- Se (C2/m): rVV10 (remark: without LO-TO splitting) top zone-centre optical mode 354 cm-1; vs measured: Se (P3221): highest zone-centre phonon 237 cm⁻¹ (Raman-active A1 mode)
- ScZrTi$_{2}$As$_{2}$ (I4mm, no. 107), cell parameters taken from ScZrTi$_{2}$Sb$_{2}$: DFT (r2SCAN) (remark: without LO-TO splitting) top zone-centre optical mode 265 cm-1
- MoRu$_{2}$ (Cmcm, no. 63): DFT (r2SCAN) (remark: without LO-TO splitting) top zone-centre optical mode 222 cm-1
- Re$_{6}$AlGe (Pm$\bar{3}$, no. 200): DFT-PBEsol (remark: without LO-TO splitting) top zone-centre optical mode 345 cm-1
- ZnTe (P3m1): DFT (r2SCAN) (remark: without LO-TO splitting) top zone-centre optical mode 202 cm-1; vs measured: ZnTe (zinc blende, F-43m): highest zone-centre phonon 177 cm⁻¹ (single crystal, 300 K, off-resonance Raman)
- Cs2Bi2O5 (P1), -0.75% uniaxial strain along [100]: DFT-PBEsol (remark: without LO-TO splitting) top zone-centre optical mode 540 cm-1
- ordered AgInSe$_{1.5}$S$_{0.5}$ (Pm, no. 6), ε_[010] = +2%, uniaxial: DFT (r2SCAN) (remark: without LO-TO splitting) top zone-centre optical mode 340 cm-1
- scandium(III) selenide (Pnma, no. 62), (001)-plane biaxial strain: +1.5%: DFT-PBEsol (remark: without LO-TO splitting) top zone-centre optical mode 270 cm-1
- SrBi$_{2}$O$_{6}$ (P$\bar{3}$1m, no. 162), (10$\bar{1}$0)-plane biaxial strain: +3%: hybrid DFT (HSE06) (remark: without LO-TO splitting) top zone-centre optical mode 586 cm-1
- Rb$_{2}$CuAgZn$_{2}$Se$_{4}$ (C2/m, no. 12), under uniaxial strain of -2.4% in the [100] direction, other dimensions fixed: DFT (r2SCAN) (remark: without LO-TO splitting) top zone-centre optical mode 315 cm-1
- SnZn$_{4}$Se$_{5}$ (Imm2, no. 44), (001)-plane biaxial strain: -0.5%: DFT-PBEsol (remark: without LO-TO splitting) top zone-centre optical mode 226 cm-1
- TaB (Cmcm): DFT (r2SCAN) (remark: without LO-TO splitting) top zone-centre optical mode 605 cm-1
- InAsO4 (Cmcm): hybrid DFT (HSE06) (remark: without LO-TO splitting) top zone-centre optical mode 927 cm-1
- ordered In$_{0.5}$Ga$_{0.5}$BN$_{2}$ (I$\bar{4}$2m, no. 121): PET-OMat-S (machine-learned potential) (remark: without LO-TO splitting) top zone-centre optical mode 895 cm-1
- Sr$_{4}$O$_{2}$SBr$_{2}$ (C2/m, no. 12): DFT (r2SCAN) (remark: without LO-TO splitting) top zone-centre optical mode 486 cm-1
- RbBa$_{2}$SbO (P4/mmm, no. 123): MACE-MPA-0 (machine-learned potential) (remark: without LO-TO splitting) top zone-centre optical mode 273 cm-1